Computed values

Task: estimate the r2SCAN result for CaCeReH6 in F-43m (remark: the magnetic order is undecided).
Answer: magnetic moment 0.11 μ_B/atom

Q: What does an optimally tuned hybrid with spin-orbit coupling give for Sr3Si2As4 in C2/c?
A: The theoretical VBM–CBM gap is 1.70 eV.

Q: What does r2SCAN give for Sr7Mn6O19 in C2/m?
A: The E_f is -2.66 eV/atom.

Task: estimate the r2SCAN result for Sr2RhC2 in P-3m1 (remark: the magnetic order is undecided).
Answer: magnetic moment 0.03 μ_B/atom

Q: What does r2SCAN give for RhPtBe2 in Fm-3m?
A: The density ρ is 12.09 g/cc, the energy relative to competing phases is -34 meV per atom, the atomisation energy per atom is 5.48 eV/atom and the density of states at the Fermi energy is 0.20 per eV per atom.

Q: What does evGW0 from r2SCAN give for NaGe2N3 in Cmc21?
A: The minimum vertical QP gap in eigenvalue-only self-consistent GW with fixed W (evGW0) is 4.83 eV.

Q: What does r2SCAN+U+rVV10 give for MnGeBr4 in C2/m?
A: The magnetic moment is 0.00 μ_B/atom.

Q: What does r2SCAN give for LiZr2N3 in Immm?
A: The lowest antisite pair formation energy is 1.47 eV.

Q: What does the study of a defect (r2SCAN+rVV10, against HSE06's band edges) give for Fe on the Ga site (Fe_Ga) in InGa7Sb8 in F-43m?
A: The defect formation enthalpy at mid-gap E_F under the growth conditions most favourable to the defect is 1.21 eV and the defect formation energy E_f (most stable site, E_F at mid-gap, growth conditions favoring the defect) is 1.21 eV.

Q: What does r2SCAN give for Zr2NiGe2 in C2/m?
A: The density ρ is 7.61 g/cc, the energy relative to competing phases is 18 meV per atom, the atomisation energy per atom is 5.59 eV/atom and the density of states at the Fermi energy is 0.57 per eV per atom.

Task: estimate the r2SCAN result for MgZn2P2 in P-3m1.
Answer: magnetic moment 0.00 μ_B/atom

Q: What does PET-MAD, on structures that it relaxed and DFT didn't give for a (0 1 2)-oriented Mn3CoB4 surface in Pm (remark: on the MnB side of (012), with the saddle 0.06 eV below the gas)?
A: The energy barrier for dissociating gaseous H2O on the surface from a machine learning force field (MLFF), with structures optimised by the same model is 0.00 eV.

When KSbP2S6 (P21) is measured, the band gap is 2.9 eV (powder, 295 K, UV-vis diffuse reflectance).
Q: What does HSE06 give for KSbP2S6 in P21?
A: The theoretical VBM–CBM gap is 3.11 eV.

Q: What does r2SCAN give for a neutral N vacancy in Ca4Ga2N in I41/amd?
A: The M_tot(with vacancy) − M_tot(pristine) is 0.00 Bohr magnetons.

Task: estimate the LDA result for TiGe in Pnma.
Answer: mean atomic volume 15.2 A^3/atom

Q: What does G0W0 from r2SCAN give for Cs2W(O2)4 in P21/c?
A: The bandgap calculated with G0W0 is 5.49 eV.